rMS-RPBEl gives Ce2MoO6 (space group I-42m) a magnetic moment per atom of 0.22 μB/atom.

r2SCAN gives Ba2HfGeO6 (space group P4/mmm) (remark: doubtful) an orientationally averaged effective hole mass (harmonic average) of 1.225 mₑ.

r2SCANh predicts that CdHg4S3Te2 (space group Imm2, #44) has a computed band gap of 0.23 eV.

HSE06+D3 predicts that Ga7AlSe5S3 (space group P3m1) (+2.25% biaxial strain in the (0001) plane) has a cell volume per atom of 24.7 Å³ per atom.

PBEsol gives Al3Cu3MoNb (space group Pmm2, #25) (uniaxially strained by +1.2% along [001]) a cell volume per atom of 14.1 Å³ per atom.

EAM (force field) predicts that Co4Cu3 (space group I4/mmm, #139) has a K0 of 143 GPa.

PET-OMat-S (machine-learned potential) predicts that AgCuMg3Y3Zn (space group P-6, #174) has a Hill shear modulus of 21.54 GPa, a VRH Young's modulus of 57.18 GPa, an elastic stiffness constant C11 of 79.37 GPa, an elastic stiffness constant C12 of 40.17 GPa, an elastic stiffness constant C13 of 47.56 GPa and an elastic stiffness constant C33 of 68.00 GPa.

PET-OMat-S (machine-learned potential) gives LaBiTe (space group P4/nmm) a Hill shear modulus of 27.57 GPa, a VRH Young's modulus of 69.58 GPa, an elastic stiffness constant C11 of 86.99 GPa, an elastic stiffness constant C12 of 47.64 GPa, an elastic stiffness constant C13 of 22.54 GPa and an elastic stiffness constant C33 of 82.97 GPa.

PBEsol predicts that FeGaHfPd (space group I-4m2, #119) has a polycrystalline shear wave velocity of 2.140 km/s and a Debye temperature ΘD from the average sound velocity of 292.6 K.

r2SCAN+D3(BJ) gives C8H7BrO2 (space group P-1, #2) (under an applied pressure of 8 GPa) a lattice constant a of 6.641 Å, a lattice parameter b of 6.719 Å, a unit-cell edge length c of 7.276 Å, a density of 2.487 g/cm3, a mean nearest-neighbour (NN) spacing of 1.180 Å and a smallest first-neighbour distance of carbon of 1.073 Å. In the lab, C8H7BrO2 (P-1) shows a = 7.11, b = 7.747, c = 7.835 Å (single crystal, 173 K, single-crystal X-ray diffraction, on the paper's own axes).

LDA gives Ni7Rh (space group Fm-3m, #225) a DOS near EF (about ±0.2 eV) of 1.761 states/eV per atom, a spin polarisation of the electronic states near the Fermi level of -51.74 %, a Hill shear modulus of 116.1 GPa, a VRH Young's modulus of 302.5 GPa, an elastic stiffness constant C11 of 354.1 GPa and an elastic stiffness constant C12 of 207.2 GPa.

LDA gives CO2 (space group Cc, #9) an E_f of -1.30 eV per atom.